Calculated properties

With HSEsol, we obtain for orthorhombic Mg31S8SnTe24 (Cmm2) a theoretical band gap of 2.47 eV. With DD-r2SCANH with spin-orbit coupling, we obtain for triclinic BaCl2Ga2Ge2Mg3O10 (P-1) a theoretical band gap of 7.49 eV. Calculations on tetragonal AuNTh (P4/nmm) with r²SCAN yield a theoretical band gap of 0.00 eV. With r²SCAN, we obtain for monoclinic Al2Ca3P4 (C2/c) a theoretical band gap of 1.56 eV. With r²SCAN, we obtain for monoclinic As2Ba9Se6 (C2/m) a theoretical band gap of 0.64 eV. Calculations on BiZn3O3F5 (P21/m) with DD-r2SCANH with spin-orbit coupling yield a theoretical band gap of 3.03 eV. With HSE, we obtain for tetragonal B3Ba5NaO9Te (I4cm) a theoretical band gap of 2.33 eV. Calculations on Be4TeSe3 (I-42m) with HSE yield a theoretical band gap of 3.09 eV. Calculations on monoclinic Ag2HgSSe3Sn (Cm) with HSE06 with spin-orbit coupling yield a theoretical band gap of 0.54 eV. Calculations on monoclinic CoK16Mo7O32 (Pm) with r2SCAN+U yield a theoretical band gap of 0.72 eV. Calculations on MoSeS (Cm) with r²SCAN yield a theoretical band gap of 1.17 eV. Experiment gives MoSeS (P3m1) an optical gap of 1.68 eV (film, 1 layer, photoluminescence). With r²SCAN, we obtain for monoclinic Ca2Fe2KLaO9Te (P2_1) a theoretical band gap of 1.37 eV. Calculations on YGeTe3 (C2/m) with HSE yield a theoretical band gap of 1.38 eV. With HSE, we obtain for orthorhombic Al6Ba4O14 (Cmc2_1) a theoretical band gap of 3.19 eV. With r2SCAN+U, we obtain for CaVSi2O6 (C2/c) a theoretical band gap of 2.50 eV. Calculations on tetragonal Be2CuGaTe4 (I-42m) with r2SCAN+rVV10 yield a theoretical band gap of 1.06 eV. With HSE, we obtain for WMoO6 (P-6) a theoretical band gap of 4.03 eV. With HSE, we obtain for orthorhombic AuF7Zn (Pmma) a theoretical band gap of 3.13 eV. With r²SCAN, we obtain for K2TiGeO5 (P4/nmm) a theoretical band gap of 3.64 eV. With GGA-PBEsol, we obtain for monoclinic lanthanum diarsenide (P2_1/c) a theoretical band gap of 0.00 eV. With r2SCAN+U, we obtain for orthorhombic copper(I) perrhenate (Cmcm) a theoretical band gap of 1.49 eV. With HSE, we obtain for Ba2Be2O3Te (R32) a theoretical band gap of 3.52 eV. With HSE06+D3, we obtain for orthorhombic NdS2SeY (Pnma) (remark: 4f levels left out) a theoretical band gap of 1.15 eV. With HSE, we obtain for monoclinic HLi2O4V (P2_1) a theoretical band gap of 5.37 eV.